PET-OMat-S (machine-learned potential) predicts that RuRh5 in P2/m has an atomic volume of 14.0 Å³/atom.
DFT-PBEsol predicts that Mg₂ZnBN₃ in P6₃/mmc, #194 has an atomic volume of 12.1 Å³/atom.
MACE-MPA-0 (machine-learned potential) gives HfTa₂Ge₂Si₄ in C222, #21 an atomic volume of 15.5 Å³/atom.
DFT-r2SCAN gives Sc2Ni2Sn in Cmmm an atomic volume of 17.3 Å³/atom. Experimentally, Sc2Ni2Sn (P4/mbm) has a volume of 17.00 Å³/atom (diffraction).
OFR2 gives Zr₂AgSi in P4/mmm, #123 an atomic volume of 18.2 Å³/atom.
DFT-r2SCAN gives Ti₂O in Cmcm, #63 an atomic volume of 12.0 Å³/atom.
DFT-HSE06 predicts that BaRuAs in P4/nmm, #129 (+2% biaxial strain in the (001) plane) has an atomic volume of 29.7 Å³/atom.
r2SCAN+D3(BJ)-ATM predicts that c-BAs has an atomic volume of 13.6 Å³/atom. Experiment gives it a volume of 13.63 Å³/atom (diffraction).
WC gives Ag₃Ge in Pm3̄m, #221 an atomic volume of 16.9 Å³/atom.
DFT-HSE06 predicts that In₃GaAs₂P₂ in Pmm2, #25 has an atomic volume of 25.6 Å³/atom.
DFT-r2SCAN predicts that LiZrRuAs in F4̄3m, #216 has an atomic volume of 14.9 Å³/atom.
MS-B86bl gives Ca₂Pd₃In in R3̄m, #166 an atomic volume of 20.5 Å³/atom.